Simulation summary

We ran HSE06 on alpha-yttrium disilicate [P-1] and found that its theoretical E_g^dir is 6.68 eV and its theoretical E_g (with SOC) is 6.54 eV.
We ran r²SCAN on sodium lutetium cadmium telluride (NaLuCd2Te4) [P-3m1] and found that its K_0 is 34 GPa.
We ran r²SCAN on CsCl-type CeAl and found that its shear elastic modulus is 31 GPa and its Young's modulus of elasticity is 79 GPa.
When ruthenium boride (Ru7B3) [P63mc] is calculated with r²SCAN, the average volume per atom is 11.3 A^3/atom. Experiment gives Ru7B3 (P63mc) a volume of 11.37 Å³/atom (diffraction).
When HfTiTaMo intermetallic [F-43m] is calculated with r²SCAN (remark: the magnetic order is undecided), the maximum local magnetic moment is 0.41 μB, the saturation magnetization is 0.16 T, the absolute spin polarisation at the Fermi level is 11 % and the E(lowest non-FM order) − E(FM) is 0.0 meV per magnetic atom.
We ran r²SCAN on copper nickel gallium sulfide (Cu5NiGa2S8) [Imm2] and found that its average volume per atom is 17.8 A^3/atom.
When vanadium boride (VB4) [Pnnm] is calculated with r²SCAN, the K_0 is 231 GPa.
When titanium niobium oxide (Ti2NbO6) [I41/amd] is calculated with r²SCAN, the average volume per atom is 12.0 A^3/atom.